At the hybrid DFT (HSE06) level, Y2PdZn (P4/mmm) shows a calculated band-gap energy of 0.00 eV.
At the hybrid DFT (HSE06) level, Ag2InSbSe4 (I-4m2) (-1% biaxial strain in the (001) plane) shows a calculated band-gap energy of 0.00 eV.
At the GFN1-xTB (tight binding) level, WSSe (P3m1) (+0.75% biaxial strain in the (0001) plane) (remark: doubtful: it relaxed to a cell whose proportions differ from the given one's by over 8%) shows a calculated band-gap energy of 0.80 eV. Experimentally, WSSe (R3m) has an optical gap of 1.77 eV (film, 1 layer, 295 K, micro-photoluminescence peak).
According to DD-PBE0, C5H11NO2 (P21/c) (at 6 GPa) has a calculated band-gap energy of 9.32 eV.
At the GW (G0W0@r²SCAN) level, sulfur dioxide (Aea2) (uniaxial strain ε = -2% along [010]) shows a calculated band-gap energy of 6.96 eV.
At the rSCAN level, ordered Cd0.25Hg0.75Sn0.5Si0.5P2 (C2) shows a calculated band-gap energy of 0.00 eV.
According to hybrid DFT (HSE06), the Ir-In-Sn compound Ir4In3Sn3 (P2/m) has a calculated band-gap energy of 0.00 eV.
At the hybrid DFT (HSE06) level, rubidium scandium gallium fluoride (RbScGaF7) (Amm2) (uniaxial strain ε = -1.2% along [001]) shows a calculated band-gap energy of 7.24 eV.
At the LAK level, Ba2HfTaO6 (P4/mmm) shows a calculated band-gap energy of 0.00 eV.
At the DD-RSH-CAM level, GaAlPAs (Pmm2) (+0.75% biaxial strain in the (100) plane) shows a calculated band-gap energy of 1.82 eV.
According to DFT-PBEsol, tantalum tungsten molybdenum carbide (TaWMo2C4) (P3m1) (P = 4.5 GPa) has a calculated band-gap energy of 0.00 eV.
At the SCAN0 level, BeCu2SiTeSe3 (P1) (ordered P1 structure with 67% unlike-atom pairs) shows a calculated band-gap energy of 2.67 eV.
At the rev-vdW-DF2 level, silicon diselenide (Ibam) (P = 6 GPa) shows a calculated band-gap energy of 0.83 eV. In the lab, SiSe2 (phase not stated) at ambient pressure shows a band gap of 2.4 eV.
At the hybrid DFT (HSE06) level, Anh-B (Mg14Si5O24) (+1% (001) biaxial strain) shows a calculated band-gap energy of 6.61 eV.
At the DFT-PBEsol level, ordered Sn0.5Ge0.5 (Pmma) shows a calculated band-gap energy of 0.00 eV.
According to GW (G0W0@r²SCAN), AlAsSSe3 (P1) has a calculated band-gap energy of 2.47 eV.
According to hybrid DFT (HSE06), ZrCoNi2Al4 (P4/mmm) (on the lattice of TiCoNi2Al4) has a calculated band-gap energy of 0.00 eV.
According to DFT (r2SCAN), the Y-Ga compound YGa12 (Fm-3m) has a calculated band-gap energy of 0.00 eV.
At the hybrid DFT (HSE06) level, the Mg-Ru-In compound MgRuIn (Amm2) ((001) biaxial strain, ε_∥ = -3.6%, ε_⊥ = 0) shows a calculated band-gap energy of 0.00 eV.
At the DD-r²SCANH level, C4H5N3O2 (P1) (uniaxial strain ε = +2% along [010]) shows a calculated band-gap energy of 5.13 eV.
According to HSE03, the Na-Sr-Hg-Bi compound NaSrHgBi (F-43m) has a calculated band-gap energy of 0.52 eV.
According to hybrid DFT (HSE06), CuGa2PS2 (I-4m2) has a calculated band-gap energy of 1.59 eV.
At the HISS level, Mo3Fe (Pm-3n) shows a calculated band-gap energy of 0.00 eV.
According to GW (G0W0@r²SCAN), Cd3MgSe4 (R3m) has a calculated band-gap energy of 1.95 eV.